Simulation summary

| crystal | symmetry | functional | atomic volume [Å3/atom] | experiment |
|---|---|---|---|---|
| TiSi4C5 | Imm2 | MACE-MPA-0 (machine-learned potential) | 11.1 | - |
| Sb2S3 | P-3m1, no. 164 | PET-OMat-S+D3(BJ) (machine-learned potential) | 24.1 | Sb2S3 (Pnma): volume 24.41 Å³/atom (diffraction) |